1. Al₄O₂(BO₄)(BO₃) (space group Cmc2₁, orthorhombic): r2SCAN formation energy -3.1 eV/atom; vs observed: Al4O2(BO4)(BO3) (orthorhombic): formation enthalpy = -4690.7 kJ/mol, or -3.2411 eV/atom (298 K)
2. Ba₂PtAu (space group Amm2, orthorhombic): r2SCAN formation energy -0.8 eV/atom
3. half-Heusler ErAuPb: r2SCAN formation energy -0.8 eV/atom
4. K₃Ag₃As₂ (space group R3̄m, rhombohedral): r2SCAN+rVV10 formation energy -0.4 eV/atom
5. HoOBr (space group P4/nmm, tetragonal): r2SCAN+D4 formation energy -3.3 eV/atom
6. SbI₃ (space group P6₃/mmc, hexagonal): r2SCAN+D4 formation energy -0.2 eV/atom; vs observed: SbI3 (BiI3 type, R-3): formation enthalpy = -100 kJ/mol
7. NaAlSiO4 (space group Pc), no spin: r2SCAN+rVV10 formation energy -3.0 eV/atom; vs observed: NaAlSiO4 (nepheline, P63): formation enthalpy = -2082 kJ/mol, or -3.0823 eV/atom (298 K)
8. Na₃AsO₂S₂ (space group Cm, monoclinic): r2SCAN+rVV10 formation energy -1.4 eV/atom
9. CaTl3F (space group P4/nmm): r2SCAN+rVV10 formation energy -1.4 eV/atom
10. Li₃IrSn (space group R3m, rhombohedral): r2SCAN formation energy -0.3 eV/atom
11. Lu2O2S (space group P-3m1): HSE06+D3 formation energy -3.4 eV/atom
12. NaLuF4 (space group Cmc21): r2SCAN formation energy -3.8 eV/atom
13. Mo₂TcAl₂Si₄ (space group C222, orthorhombic): r2SCAN formation energy -0.5 eV/atom
14. IrZn (space group Pm3̄m, cubic): r2SCAN formation energy -0.2 eV/atom
15. Th6Si5Te3 (space group R-3m): r2SCAN formation energy -1.0 eV/atom
16. TlY2O2 (space group I4/mmm): r2SCAN formation energy -2.7 eV/atom
17. H₂₀Si₁₇O₇F₁₄ (space group P1, triclinic): r2SCAN+rVV10 formation energy -1.5 eV/atom
18. SrPd₃Cu₂ (space group P6/mmm, hexagonal): PBEsol formation energy -0.4 eV/atom
19. ScZrAl₄ (space group R3̄m, rhombohedral): r2SCAN formation energy -0.6 eV/atom
20. Li₂MgIn₃ (space group Pmma, orthorhombic): r2SCAN formation energy -0.3 eV/atom
21. pilsenite (Bi4Te3) (space group R-3m): rev-vdW-DF2 formation energy -0.1 eV/atom
22. Na₃H(CN₂) (space group P6₃/mmc, hexagonal): HSE06 formation energy -0.3 eV/atom
23. LiScPd₂ (space group Fm3̄m, cubic): r2SCAN formation energy -0.7 eV/atom
24. ZnGe₂As₂S₂ (space group P3̄m1, trigonal): r2SCAN+rVV10 formation energy -0.3 eV/atom
25. Zr₂AsN (space group P6₃/mmc, hexagonal): r2SCAN formation energy -1.5 eV/atom
26. Be₂SiO₄ (space group R3̄, rhombohedral): r2SCAN formation energy -3.0 eV/atom; vs observed: formation enthalpy = -2149.3 kJ/mol (phenacite, 298 K)
27. Zr5Sn3S (space group P63/mcm): r2SCAN formation energy -1.0 eV/atom
28. OsSb₂ (space group Pnnm, orthorhombic), no spin: r2SCAN+rVV10 formation energy -0.1 eV/atom; vs observed: OsSb2 (Pnnm): formation enthalpy = -22.2 kJ/mol, or -0.0767 eV/atom (powder, high-temperature direct synthesis calorimetry)
29. BaO (space group P6₃/mmc, hexagonal): r2SCAN formation energy -2.8 eV/atom; vs observed: BaO (NaCl type, Fm-3m): formation enthalpy = -553.5 kJ/mol (298 K)
30. Ti₃IrN (space group I4/mcm, tetragonal): PBE formation energy -1.2 eV/atom
31. MgPt₂Ga (space group Fm3̄m, cubic): r2SCAN formation energy -0.7 eV/atom
32. CaCu₂Si₂ (space group I4/mmm, tetragonal): r2SCAN formation energy -0.4 eV/atom